DFT results

| Formula | Symmetry | expt. | Method | V/N [A^3/atom] |
|---|---|---|---|---|
| tetragonal Hf$_{4}$Se | #122 | - | r²SCAN | 21.2 |
| BeCdGe2P4 | I-4 | - | r2SCAN+rVV10 | 19.7 |
| Zr8N5 | P-4m2 | - | r²SCAN | 15.0 |
| ScTi2Pb | Cmcm | - | r²SCAN | 21.0 |
| orthorhombic CoPd$_{2}$ | #71 | - | r²SCAN | 13.9 |
| monoclinic Ta$_{2}$O$_{5}$ | #5 | Ta2O5 (Pmmm): volume 12.73 Å³/atom (diffraction) | r2SCANh | 11.1 |
| tetragonal Tl$_{2}$CdSiTe$_{4}$ | #121 | - | r2SCAN+rVV10 | 31.5 |
| YC | C2/m | - | optB86b-vdW | 17.8 |
| tetragonal In$_{2}$AlP$_{3}$ | #119 | - | r²SCAN | 23.9 |
| hexagonal NaBC | #194 | - | HSE06 | 9.4 |
| orthorhombic BaDy$_{2}$NiO$_{5}$ | #71 | volume 13.75 Å³/atom (diffraction) | r2SCAN+U | 13.7 |
| beta-ZrMo$_{2}$O$_{8}$ | - | volume 13.00 Å³/atom (diffraction) | r²SCAN | 13.1 |